crystal	method	atomic volume [Å³ per atom]	expt.
diamond-cubic Ge	DFT (LDA)	22.2	volume = 22.64 Å³/atom (298 K, diffraction)